We ran PBE+U on tetragonal Hf2CaSr2O7 (I4mm) (on the lattice of Sr2CaTi2O7) and found that its hole effective mass (harmonic mean over directions) is 1.293 m_0.

When hexagonal ordered In0.5Al0.5O (P63/mmc) is calculated with MACE-MPA-0 (machine-learned potential), the volume per atom is 13 Å³ per atom.

We ran GW (G₀W₀@PBE) on wurtzite magnesium telluride (-1% biaxial strain in the (0001) plane) and found that its calculated minimum direct energy gap is 3.609 eV. Experiment gives unstrained MgTe (β, wurtzite, P63mc) a band gap of 3.49 eV (direct).

When rhombohedral ordered Mg0.5Zn0.5O (R-3m) (-2.4% biaxial strain in the (0001) plane, other dimensions held) is calculated with revPBE, the total energy per atom referenced to zero strain is 14.33 meV atom⁻¹ and the average in-plane stress (tensile positive) is -9.910 GPa.

When orthorhombic CuAuSb (Pmm2) (-0.5% biaxial strain in the (001) plane) is calculated with GGA-PBEsol, the mean density of states in a window of roughly ±0.2 eV centred on E_F is 0.370 states/eV per atom, the total energy per atom referenced to zero strain is 0.243 meV atom⁻¹ and the average in-plane stress (tensile positive) is -0.305 GPa.

We ran r²SCAN on monoclinic Ti2NiAs2O10 (P21/c) and found that its highest spin magnetic moment among all atomic sites is 1.690 μB.

When rock-salt NaBr (Fm-3m) (+1.5% biaxial strain in the (001) plane) is calculated with GW (G₀W₀@PBE), the calculated electronic band gap is 6.5 eV. In experiments on unstrained NaBr (Fm-3m), the band gap is 7.1 eV.

When TbAl4 (Imma) (-1% biaxial strain in the (001) plane) is calculated with GGA-PBEsol, the volume per atom is 18 Å³ per atom.

When rhombohedral germanium monoselenide is calculated with rev-vdW-DF2, the calculated electronic band gap is 0.5 eV. Measurements on GeSe (orthorhombic, Pnma) find a band gap of 1.16 eV.

When hexagonal Na6PBi (P-6m2) (+2.25% biaxial strain in the (0001) plane) is calculated with GGA-PBEsol, the volume per atom is 28 Å³ per atom.

We ran GGA-PBEsol on trigonal ordered Cd0.5Zn0.5S (P3m1) and found that its cell length a is 3.940 Å, its lattice constant c is 13.07 Å, its ρ is 4.574 g/cc and its average nearest-neighbor distance ⟨d_NN⟩ is 2.390 Å.

We ran GGA-PBEsol on glaserite K1.5Na0.5SO4 (at 5 GPa) (remark: without LO-TO splitting) and found that its highest optical phonon frequency at Γ is 1188 1/cm.

When rhombohedral AgNi (R-3m) is calculated with r²SCAN, the average electron speed at the Fermi level is 3.928 10⁵ m/s and the highest spin magnetic moment among all atomic sites is 0.642 μB.

When KAgBr2 (P-3m1) (+0.75% biaxial strain in the (0001) plane) is calculated with CHGNet 0.3.0 (machine-learned potential), the volume per atom is 30 Å³ per atom.

When tetragonal PdFeTiSi2 (I-4m2) is calculated with GGA-PBE, the volume per atom is 14 Å³ per atom.

When ZrTiS4 (P-3m1) (-1.2% biaxial strain in the (0001) plane) is calculated with MACE-MPA-0+D3(BJ) (machine-learned potential), the total energy per atom referenced to zero strain is 3.302 meV atom⁻¹ and the average in-plane stress (tensile positive) is -2.187 GPa.

We ran r²SCAN on monoclinic Pt7TiSi8 (Pm) and found that its formation energy is -0.7 eV/atom.

When rock salt chromium mononitride is calculated with WC (remark: not the ground state), the mean density of states in a window of roughly ±0.2 eV centred on E_F is 1.194 states/eV per atom, the average electron speed at the Fermi level is 2.421 10⁵ m/s, the electron spin polarization in an energy window around E_F is 58.32 % and the highest spin magnetic moment among all atomic sites is 1.811 μB. As measured, it has an ordered moment of 2.4 μB (for Cr, in the orthorhombic phase below the Néel point, by neutron diffraction).

When Ge2SbGaTe5 (P3m1) (-1.5% biaxial strain in the (0001) plane) is calculated with rev-vdW-DF2, the cell length a is 4.133 Å, the lattice constant c is 16.99 Å, the ρ is 6.440 g/cc, the average nearest-neighbor distance ⟨d_NN⟩ is 2.910 Å, the minimum first-shell coordination distance d_min of Te is 2.765 Å and the longest center-to-vertex distance in the Te coordination polyhedron is 3.173 Å.

When orthorhombic Mn2Ti2SrO9 (Pmmn) is calculated with PBE+U, the volume per atom is 12 Å³ per atom.

We ran WC+SOC on orthorhombic Sn2AuPd5 (Amm2) and found that its mean density of states in a window of roughly ±0.2 eV centred on E_F is 0.374 states/eV per atom.

When orthorhombic Ti2ZrPb3O9 (Pmm2) (+1% biaxial strain in the (010) plane) is calculated with r²SCAN, the volume per atom is 14 Å³ per atom.

We ran GGA-PBE on Ruddlesden–Popper Nb2SrLi2O7 (I4/mmm) (+0.5% uniaxial strain along [001]) and found that its mean transverse normal strain is -0.081 %.

We ran GGA-PBEsol on orthorhombic CdCsI2Br (Pmmm) (+2.4% uniaxial strain along [010]) (remark: without LO-TO splitting) and found that its highest optical phonon frequency at Γ is 131 1/cm.